First-principles data

crystal & space group & case & method & remark & result & experimental value \\
\hline
La2Ni8PtSi & Immm & - & PBEsol & without LO-TO splitting & highest zone-center phonon 370 cm-1 & - \\
FeMn & #187 & - & OFR2 & - & volume 10.0 Å³/atom & - \\
ScSbS2 & #1 & - & MGGAC & - & hole mass (harmonic mean over directions) 0.475 m_e & - \\
Cu2Cd3Zr3 & #189 & - & PBEsol & - & volume 18.6 Å³/atom & - \\
Al6AgCuNi4 & #12 & - & MACE-MPA-0 (machine-learned potential) & - & lowest optical phonon at the zone centre (negative if imaginary) 41.33 cm⁻¹ & - \\
AuGeBi & #156 & - & HSE06 & - & density of states within about 0.2 eV of the Fermi level 0.340 states/eV per atom; mean Fermi velocity 10.87 10⁵ m/s & - \\
A15 Mo3Si & - & - & RPA@r²SCAN & - & formation energy -0.28 eV/atom & formation enthalpy -125.2 kJ/mol (298 K, combustion calorimetry) \\
BaPt3Ga2 & P6/mmm & - & HSE06 & doubtful: it includes the strain energy of another functional's geometry & formation energy -0.95 eV/atom & - \\
L12 Pd3Ti & - & [111] axis strained uniaxially by +3% & HSE06 & - & computed band gap 0.00 eV & - \\
Al2InN3 & #156 & [0001] axis strained uniaxially by -1% & r2SCAN & - & mean transverse strain 0.211 % & - \\
Al2AgCuSe2Te2 & #1 & - & PET-OMat-S (machine-learned potential) & without LO-TO splitting & highest zone-center phonon 335 cm-1 & - \\
InSc2Mg & #47 & - & PBEsol & - & formation energy -0.29 eV/atom & - \\
CoB & #187 & - & SCAN & - & density of states within about 0.2 eV of the Fermi level 0.391 states/eV per atom; mean Fermi velocity 2.287 10⁵ m/s & - \\
Mo3SSe4Te & #8 & biaxially strained by -1.2% in the (100) plane & GFN1-xTB (tight binding) & doubtful: it relaxed to a cell whose proportions differ from the given one's by over 8% & volume 19.3 Å³/atom & - \\
KMgRhH6 & F-43m & - & TPSSh & - & computed band gap 4.07 eV & - \\
Ni2ScCaAs2 & #164 & - & PBEsol & - & elastic constant C33 89.29 GPa; elastic constant C44 43.91 GPa; Drude plasma energy (mean over directions) 3.529 eV; Drude plasma energy (in the basal plane) 4.147 eV; Drude plasma energy (along c) 1.723 eV; resistivity times mean free path, ρλ (mean over directions) 16.70 10⁻¹⁶ Ω m² & - \\
VCsOBr3Cl & #1 & - & r²SCAN+D3(BJ)-ATM & doubtful & hole mass (harmonic mean over directions) 2.451 m_e & - \\
Cs2GeCl5I & I4mm & +0.75% biaxial strain in the (110) plane & PET-OMAD-S (machine-learned potential) & - & energy relative to the unstrained cell 0.189 meV/atom; mean in-plane stress, positive in tension 0.120 GPa & - \\
GeSi3 & #115 & [100] axis strained uniaxially by +0.8% & PET-MAD-S 1.6 (machine-learned potential) & - & energy relative to the unstrained cell 0.447 meV/atom; uniaxial stress, positive in tension 0.957 GPa & - \\
Pb2SrF6 & #71 & - & RPA@r²SCAN & - & formation energy -3.05 eV/atom & - \\
FeN2 & Pnnm & - & PBEsol+SOC & - & density of states within about 0.2 eV of the Fermi level 0.786 states/eV per atom; largest spin moment on one atom 0.072 μB; largest orbital moment on one atom, in size 0.003 μB & - \\
Hg4Be2Se5Te & #156 & - & r2SCAN & without LO-TO splitting & highest zone-center phonon 525 cm-1 & - \\
YCuMg5 & P4/mmm & - & r2SCAN & without LO-TO splitting & highest zone-center phonon 262 cm-1 & - \\
HfZrInGa & P4mm & - & r2SCAN & - & volume 20.0 Å³/atom & - \\
RbMgBi & P4/nmm & - & PET-OMat-S (machine-learned potential) & - & formation energy -0.45 eV/atom & - \\
AuBa2Si & #160 & - & SCAN & doubtful: it includes the strain energy of another functional's geometry & formation energy -0.65 eV/atom & - \\
wurtzite ZnTe & P63mc & +2.4% biaxial strain in the (0001) plane & GW (G0W0 from r²SCAN) & - & computed band gap 2.25 eV & ZnTe (P63mc): band gap 2.3 eV (nanostructure, micro-photoluminescence of single nanowires at room temperature) \\
BiTeH & #2 & - & r²SCAN+rVV10 & - & volume 29.3 Å³/atom & - \\
Zr3Te & #221 & - & r²SCAN+SOC & - & computed band gap 0.00 eV & - \\
ZnCoAuHf & #216 & - & HSE06 & not the ground state & lowest optical phonon at the zone centre (negative if imaginary) 131.9 cm⁻¹ & - \\
TaHfBa2O6 & #123 & - & PBEsol & - & density of states within about 0.2 eV of the Fermi level 0.224 states/eV per atom; shear modulus (Hill average) 95.43 GPa; Young's modulus (Hill average) 243.6 GPa; elastic constant C11 301.9 GPa; elastic constant C12 149.6 GPa; elastic constant C13 92.20 GPa & - \\
Pd4PtAg4 & I4/mmm & +1% uniaxial strain along [001] & HSE06 & - & density of states within about 0.2 eV of the Fermi level 0.357 states/eV per atom; energy relative to the unstrained cell 0.425 meV/atom; uniaxial stress, positive in tension 0.630 GPa & - \\